| formula | space group | case | experiment | theory | remark | result |
|---|---|---|---|---|---|---|
| AlYN$_2$ | #10 | - | - | HISS | - | computed lowest direct band-gap energy E$_{dir}$ 2.453 eV |
| orthorhombic BaSi2 | Pnma | +0.8% biaxial strain in the (010) plane | BaSi2 (Pnma): smallest direct gap = 1.39 eV (film, 500 nm, 295 K, direct absorption edge from photocurrent spectrum) | evGW@r2SCAN | - | computed lowest direct band-gap energy E$_{dir}$ 1.692 eV |
| AlGa$_2$InP$_4$ | #160 | keeping the InGa$_2$AlAs$_4$ lattice | - | M08-HX | - | computed lowest direct band-gap energy E$_{dir}$ 3.771 eV |
| Al$_4$GaPSb$_4$ | #160 | +3% biaxial (0001) strain at constant perpendicular cell length | - | HSE06 | - | computed lowest direct band-gap energy E$_{dir}$ 0.624 eV |
| Mg2SiGeO6 | C2/m | - | - | DD-r2SCANH | - | computed lowest direct band-gap energy E$_{dir}$ 7.344 eV |
| YLu$_5$O$_9$ | #156 | - | - | HSE06 | - | computed lowest direct band-gap energy E$_{dir}$ 5.605 eV |
| InLaOSe$_2$ | #129 | - | - | DSH | - | computed lowest direct band-gap energy E$_{dir}$ 1.851 eV |
| LiAgAl2Se4 | I-42m | +3.6% shear strain between [110] and [001] | - | mTASK | - | computed lowest direct band-gap energy E$_{dir}$ 3.670 eV |
| GeH$_4$ (germane) | #217 | - | - | DD-RSH-CAM | - | computed lowest direct band-gap energy E$_{dir}$ 10.15 eV |
| PbB$_2$SnO$_6$ | #148 | [0001] axis strained uniaxially by +2% | - | HSE06 | - | computed lowest direct band-gap energy E$_{dir}$ 5.603 eV |
| MgZn2Se3 | P31m | - | - | PBEsol | - | computed lowest direct band-gap energy E$_{dir}$ 1.521 eV |
| AgAlTe2 | Pmn21 | - | AgAlTe2 (chalcopyrite, I-42d): band gap = 2.27 eV (300 K) | HSE06 | - | computed lowest direct band-gap energy E$_{dir}$ 0.771 eV |
| AlInN$_2$ | #31 | - | Al0.5In0.5N (alloy, wurtzite, P63mc): optical gap = 2.56 eV (film, sputtered on sapphire, degenerate n-type 10^20-10^21 cm-3, Burstein-Moss shifted) | RS-DDH | - | computed lowest direct band-gap energy E$_{dir}$ 2.428 eV |
| KRbCa2AsSb | P4mm | - | - | GW (G0W0@LDA) | - | computed lowest direct band-gap energy E$_{dir}$ 2.048 eV |
| LiTiRuSb | F-43m | - | - | PBEsol | - | computed lowest direct band-gap energy E$_{dir}$ 1.519 eV |
| Ag$_2$SrSiS$_3$Se | #1 | - | - | HSE06 | - | computed lowest direct band-gap energy E$_{dir}$ 2.149 eV; harmonic average of the effective mass of holes over crystal directions 0.400 m0; VRH shear modulus G 15.61 GPa; polycrystalline Young's modulus (Hill) 42.03 GPa; Hill-averaged Poisson ratio 0.346; polycrystalline longitudinal elastic wave velocity v$_l$ 3.807 km/s |
| CaTiO$_3$ (calcium titanate) | #161 | - | CaTiO3 (orthorhombic perovskite, Pnma): smallest direct gap = 3.5 eV (Gamma-Gamma, approximate) | evGW0@r2SCAN | - | computed lowest direct band-gap energy E$_{dir}$ 5.147 eV |
| KFrI$_2$ | #166 | +3% biaxial (0001) strain at constant perpendicular cell length | - | LDA | - | computed lowest direct band-gap energy E$_{dir}$ 3.155 eV |
| Al$_2$InSc$_2$N$_5$ | #160 | - | - | optB86b-vdW | - | computed lowest direct band-gap energy E$_{dir}$ 1.668 eV |
| Ge1 O1 P2 Ti1 | Cc, no. 9 | - | - | CAM-B3LYP+SOC | - | computed lowest direct band-gap energy E$_{dir}$ 4.368 eV; VRH shear modulus G 18.68 GPa; polycrystalline Young's modulus (Hill) 44.28 GPa; Hill-averaged Poisson ratio 0.185; polycrystalline longitudinal elastic wave velocity v$_l$ 4.069 km/s; transverse elastic wave velocity in the polycrystal 2.530 km/s |
| Sn$_3$SrSe$_4$ | #65 | - | - | HSE06 | - | computed lowest direct band-gap energy E$_{dir}$ 0.204 eV |
| zinc-blende aluminum arsenide | - | strained +3% in shear between [001] and [110] | unstrained AlAs (F-43m): smallest direct gap = 2.9 eV (300 K) | r²SCAN | - | computed lowest direct band-gap energy E$_{dir}$ 2.467 eV |
| Y$_4$Se$_3$S$_3$ | #26 | keeping the La$_4$Se$_3$S$_3$ lattice | - | vdW-DF-C09 | doubtful: a control may not isolate what it is meant to, or may not be quite as described | computed lowest direct band-gap energy E$_{dir}$ 1.049 eV |
| BiMgSbF$_{12}$ | #1 | -1.5% equibiaxial strain in (001) | - | r2SCAN+D3(BJ) | - | computed lowest direct band-gap energy E$_{dir}$ 3.520 eV |